We ran HSE06@PBE on GaAlS$_{3}$ (space group R3c) and found that its theoretical band gap is 2.26 eV.
When LiNa$_{3}$S$_{4}$ (space group P3m1) ((0001)-plane biaxial strain: -2%) is calculated with SCAN, the theoretical band gap is 1.51 eV.
We ran DFT (PBE) on L21 Ni$_{2}$MnSb and found that its formation energy is -0.13 eV per atom.
When unstrained Sn (Fd-3m) is measured, the volume is 34.19 Å³/atom (diffraction). We ran MACE-MPA-0 (machine-learned potential) on α-tin ((111)-plane biaxial strain: -1%) and found that its volume is 35.5 Å³ per atom.
We ran DFT (PBEsol) on Ni$_{3}$Fe$_{2}$Mn (space group C2/m) ((100)-plane biaxial strain: -0.5%) and found that its density of states within about 0.4 eV of the Fermi level is 1.070 states/eV per atom, its spin polarisation near the Fermi level is 10.36 %, its largest spin moment on one atom is 2.515 μB, its energy relative to the unstrained cell is 0.517 meV/atom and its mean in-plane stress, positive in tension is -1.580 GPa.
We ran PET-OMat-S (machine-learned potential) on Al$_{2}$NiRu (space group P4/mmm) (uniaxial [001] strain of -0.8%) and found that its lowest optical phonon at the zone centre (negative if imaginary) is 161.2 cm⁻¹.
We ran DFT (PBE) on ErHo$_{2}$FeB$_{7}$ (erbium holmium iron boride) (space group Cmcm) and found that its volume is 11.1 Å³ per atom.
When unstrained Bi8Te9 (R-3m) is measured, the volume is 34.02 Å³/atom (diffraction). We ran GFN1-xTB (tight binding) on Bi$_{8}$Te$_{9}$ (space group R$\bar{3}$m) ((0001)-plane biaxial strain: +1.5%) and found that its volume is 31.0 Å³ per atom.